Benchmark for LiMoO2(AsO4) (Pna21)

Density. Calculations give 4.43 g/cm³ with r2SCAN and 3.75 g/cm³ with r²SCAN+rVV10. Experiment gives 4.35 g/cm³ (directly measured density).

Volume. Calculations give 11.41 Å³/atom with r2SCAN and 11.2 Å³/atom with r²SCAN+rVV10. In the lab it is 11.39 Å³/atom (diffraction).